* monoclinic strontium zinc nitride SrZn2N2 (P2/m), uniaxial strain ε = +0.8% along [100]: DFT-r2SCAN longest distance from Sr to its first shell of neighbours 3.439 Å, mean transverse strain -0.222 %
* cubic tin hafnium titanium oxide Sn2HfTiO6 (Fm-3m): DFT-PBE (remark: doubtful: it includes the strain energy of another functional's geometry) formation energy -2.37 eV/atom
* tetragonal zirconium titanium carbide ZrTiC2 (P4/mmm): DFT-PBE density of states within about 0.2 eV of the Fermi level 0.158 states/eV per atom, mean Fermi velocity 5.001 10⁵ m/s, shear modulus (Hill average) 164.7 GPa, Young's modulus (Hill average) 398.2 GPa, elastic constant C11 442.0 GPa, elastic constant C12 133.4 GPa
* rhombohedral perovskite lanthanum gallium oxide, (0001) plane strained biaxially by -0.75%: DFT-PBEsol volume 11.6 Å³/atom; vs measured: unstrained LaGaO3 (R-3c): volume 11.91 Å³/atom (diffraction)
* trigonal ScGe2SbSe5 (P3m1): DFT (LDA) theoretical band gap 0.49 eV
* Cd2SSe (P-4m2), +1.5% biaxial strain in the (110) plane: MACE-MPA-0 (machine-learned potential) energy relative to the unstrained cell 1.325 meV/atom, mean in-plane stress, positive in tension 0.496 GPa
* orthorhombic intermetallic Nb2AlNi (Pmm2), at 8 gigapascals: MACE-MPA-0 (machine-learned potential) volume 14.9 Å³/atom
* orthorhombic Sn2GeSiO8 (Cmm2), (001) plane strained biaxially by +1%: DFT-PBE hole mass (harmonic mean over directions) 1.587 m_e, energy relative to the unstrained cell 1.677 meV/atom, mean in-plane stress, positive in tension 2.828 GPa
* tetragonal lead tin selenide Pb3SnSe4 (P4/mmm), uniaxial strain ε = +2.4% along [110]: DFT-HSE06 theoretical smallest direct gap 0.436 eV
* cubic magnesium nickel oxide MgNiO2 (Fd-3m): DFT-PBE mean electron effective mass 1.25 m_e
* FeSe, sheet, -1% uniaxial strain along a shortest lattice vector: DFT (LDA) (remark: doubtful) lowest optical phonon at the zone centre (negative if imaginary) 139.5 cm⁻¹
* orthorhombic Ta3CN2 (Amm2), uniaxial strain ε = +2.25% along [010]: DFT-PBEsol density of states within about 0.4 eV of the Fermi level 0.231 states/eV per atom, energy relative to the unstrained cell 6.951 meV/atom, uniaxial stress, positive in tension 8.987 GPa